{"compound": "monoclinic ordered Mg0.5Cd0.5Cu2SiSe4", "space_group": "Pm", "system": "+2% biaxial strain in the (001) plane", "method": "DFT-PBEsol", "mean atomic volume [A^3/atom]": 22.3}
{"compound": "HfZr2TaSi4", "space_group": "Pmmm", "method": "DFT-PBEsol", "mean atomic volume [A^3/atom]": 16.9}
{"compound": "rocksalt LaTe", "space_group": "Fm-3m", "lab value": "volume = 32.91 Å³/atom (diffraction)", "method": "DFT-PBE", "mean atomic volume [A^3/atom]": 34.1}
{"compound": "hexagonal InB5N6", "space_group": "P-62m", "system": "at 6 GPa", "method": "rev-vdW-DF2", "mean atomic volume [A^3/atom]": 9.2}